Computed values

HSE06 predicts that Au8(AsO4)7(PO4) (C2, no. 5) has a calculated energy band gap of 3.67 eV.

r2SCAN gives Ba24NiSn7O40 (I-4, no. 82) a calculated energy band gap of 0.00 eV.

HSE06 predicts that α-HgS has a calculated energy band gap of 2.21 eV. Experiment gives it a band gap of 2.1 eV (red form).

an optimally tuned hybrid with spin-orbit coupling predicts that Cu2ZnSiSe4 (Pmn21, no. 31) has a calculated energy band gap of 1.88 eV. In experiments on it, the band gap is 2.2 eV (wurtz-stannite, indirect, E parallel to c, extrapolated to 0 K).

DD-RSH-CAM with spin-orbit coupling gives Cs2MgTe2 (Ibam, no. 72) a calculated energy band gap of 4.00 eV.

r2SCAN gives Bi15ScZr16O56 (R-3m, no. 166) a calculated energy band gap of 3.26 eV.

DD-RSH-CAM with spin-orbit coupling predicts that AgZnGaSe3 (C2221, no. 20) has a calculated energy band gap of 2.03 eV.

HSE06 predicts that HgCdSe2 (P-4m2, no. 115) has a calculated energy band gap of 0.64 eV.

HSE06 predicts that alpha-Mg2V2O7 (P21/c) has a calculated energy band gap of 4.78 eV.

r2SCAN+rVV10 gives Y4InTe3 (Cmmm) a calculated energy band gap of 0.00 eV.

HSE06 gives LaCuOSe (P4/nmm, no. 129) a calculated energy band gap of 2.72 eV. As measured, LaCuOSe (P4/nmm) has a band gap of 2.8 eV (direct).

HSE06 gives defect chalcopyrite ZnGa2S4 (I-4, no. 82) a calculated energy band gap of 3.54 eV.

HSE06+D3 predicts that In(TeO3)F (P21/c, no. 14) has a calculated energy band gap of 4.86 eV.

DD-r2SCANH with spin-orbit coupling gives PtSnO4 (I41md, no. 109) a calculated energy band gap of 2.75 eV.

HSE06 predicts that La17MnSn6O36 (P1) has a calculated energy band gap of 1.51 eV.

r2SCAN+rVV10 predicts that SrPtCd2 (Cmcm, no. 63) has a calculated energy band gap of 0.00 eV.

HSE06 gives Sn2Ge2O7 (P-1, no. 2) a calculated energy band gap of 3.09 eV.

HSE06 gives C2H4O2SeS (Pc, no. 7) a calculated energy band gap of 4.19 eV.

r2SCAN+rVV10 predicts that Ag2HgSnTe3S (P1, no. 1) has a calculated energy band gap of 0.31 eV.

HSE06 gives CdGaAl3Sb4Se (R3m, no. 160) a calculated energy band gap of 1.32 eV.

HSE06 predicts that Ba8Bi15NbO48 (P312) has a calculated energy band gap of 2.78 eV.

HSE06 predicts that TlF (Pm-3m, no. 221) has a calculated energy band gap of 1.55 eV.

r2SCAN predicts that PtCu (P4/mmm) has a calculated energy band gap of 0.00 eV.

r2SCAN+rVV10 predicts that LiInO2 (R-3m, no. 166) has a calculated energy band gap of 3.04 eV. Experiment gives LiInO2 (I41/amd) an optical gap of 4.0 eV (from a Tauc plot, at an unstated temperature, by diffuse reflectance, on a powder).